Computed values

SnGeSe2 [R3m], (11-20) surface, 6.2 Å film by HSE06@PBE -> CBM depth below vacuum 3.97 eV
monoclinic Zn2Mg2STe3 [Cm], (010)-oriented surface, 6.4 Å thick by DFT (PBEsol) -> CBM depth below vacuum 3.58 eV
monoclinic AlBN2 [Cm], (010)-oriented surface, 6.7 Å thick by DFT (PBEsol) -> CBM depth below vacuum 2.84 eV
rhombohedral Sr2F3Cl [R3m], (11-20)-oriented surface, 6.3 Å thick by PBE+D3(BJ) -> CBM depth below vacuum 1.39 eV
rhombohedral gallium aluminum antimonide GaAl3Sb4 [R3m], (11-20)-oriented surface, 6.5 Å thick by HSE06 hybrid DFT (remark: doubtful: the step to a band edge, which was taken from another method's bands, may not hold here) -> CBM depth below vacuum 4.77 eV
VOCl [Pmmn], sheet, 1 layer by r2SCAN+D3(BJ) -> CBM depth below vacuum 5.54 eV
orthorhombic HZO [Pmmn], (100)-oriented surface, 7.1 Å thick by DFT-LDA -> CBM depth below vacuum 2.67 eV
BiScSSeTe, two-dimensional (2D) nanosheet by HSE06 hybrid DFT (remark: doubtful) -> CBM depth below vacuum 4.66 eV
In6Te3Se2S, two-dimensional (2D) nanosheet by r2SCAN meta-GGA (remark: doubtful) -> CBM depth below vacuum 4.07 eV
TiO2(B) [C2/m], (001) surface, 6.3 Å film by DFT (PBE) -> CBM depth below vacuum 4.36 eV [experiment: TiO2 (phase not stated): electron affinity = 4.2 eV (approximate, solar cell photoanode)]
CsAuBr3 perovskite [I4/mmm], (100) surface, 15.9 Å film by DFT (PBE) -> CBM depth below vacuum 5.11 eV
PbSiC2 [P63mc], (11-20) surface, 6.8 Å film by HSE06@PBE -> CBM depth below vacuum 3.08 eV
MgFeClBr3, sheet by r2SCAN meta-GGA (remark: doubtful) -> CBM depth below vacuum 5.18 eV
2H-cadmium iodide, two-dimensional (2D) nanosheet, 3L by MS2 -> CBM depth below vacuum 3.80 eV
monoclinic zirconia [P21/c], (001)-oriented surface, 5.3 Å thick by HSE06@PBE -> CBM depth below vacuum 2.45 eV [experiment: ZrO2 (phase not stated): electron affinity = 2.4 eV]
Ag3In2BiO6 [C2/m], (010) surface, 5.1 Å film by PBEsol+D3(BJ) -> CBM depth below vacuum 3.63 eV
cuprite (cuprous oxide), (111)-oriented surface, 4.9 Å thick by r2SCAN meta-GGA -> CBM depth below vacuum 4.32 eV [experiment: Cu2O (cuprite, Pn-3m): electron affinity = 3.2 eV]
orthorhombic lutetium scandium nitride Lu2Sc3N5 [Immm], (010)-oriented surface, 9.2 Å thick by DFT (PBE) -> CBM depth below vacuum 3.21 eV
cubic hafnium iron selenide HfFeSe [F-43m], (110)-oriented surface, 4.1 Å thick by DFT (PBE) (remark: doubtful) -> CBM depth below vacuum 3.51 eV
Ta2O5 [Cmmm], (010) surface, 6.5 Å film by PBE0@PBE -> CBM depth below vacuum 2.77 eV [experiment: Ta2O5 (phase not stated): electron affinity = 3.3 eV]
orthorhombic gallium aluminum arsenide GaAl2As3 [Imm2], (010)-oriented surface, 18.3 Å thick by DFT (PBE) -> CBM depth below vacuum 4.15 eV
orthorhombic tantalum vanadium oxide TaVO5 [Pmn21], (100)-oriented surface, 3.8 Å thick by DFT (PBEsol) -> CBM depth below vacuum 4.91 eV
β-LiAsSe2, (010)-oriented surface, 5.4 Å thick by PBE0@PBE -> CBM depth below vacuum 3.73 eV
2H-MoTe2 [P63/mmc], sheet, 2 layers by DFT-LDA -> CBM depth below vacuum 4.12 eV [experiment: MoTe2 (P63/mmc): electron affinity = 4.14 eV (film, 5.6 nm, UPS valence edge combined with the Tauc gap)]